Computed values

1. MgCuN [P4₂/mmc, No. 131]: GGA-PBEsol (remark: without LO-TO splitting) maximum zone-center phonon frequency (no LO-TO splitting) 916 cm⁻¹
2. orthorhombic SiS₂: r2SCAN+D3(BJ) lattice parameter a 5.488 Å, lattice constant b 9.582 Å, c lattice constant 5.512 Å, mass per unit volume 2.113 g/cm3, avg. NN distance rNN 2.128 Å [lab value: a = 5.564 Å (structure determination, on the paper's own axes), density 2.04 g/cm³ (orthorhombic)]
3. In₂SnTe [I-42d, No. 122]: r²SCAN incompressibility 36 GPa
4. K2NiF4-type Sr₂TiO₄, +2.4% shear deformation between [110] and [001]: vdW-DF-cx energy relative to the unstrained structure 1.733 meV atom⁻¹, shearing stress 1.713 GPa
5. V₆IrAl [Pm-3, No. 200]: PET-OMat-S (machine-learned potential) longitudinal sound velocity vl (polycrystalline) 6.142 km s⁻¹, shear sound speed (polycrystalline) 3.301 km s⁻¹, Debye temperature ΘD from the average sound velocity 458.9 K
6. BaAuGe2 [R-3m]: r²SCAN in-plane ρ0 × λ (⊥ c) 20.25 10⁻¹⁶ Ω m², bulk resistivity × MFP, c direction 27.44 10⁻¹⁶ Ω m²
7. Li3NbO4 [I4/mmm], +1.5% biaxial strain in the (110) plane, other dimensions held: r2SCAN+D3(BJ)-ATM (remark: without LO-TO splitting) maximum zone-center phonon frequency (no LO-TO splitting) 696 cm⁻¹
8. Rh5Pb3 [Cmmm]: PET-OMat-S (machine-learned potential) formation energy per atom 0.07 eV atom⁻¹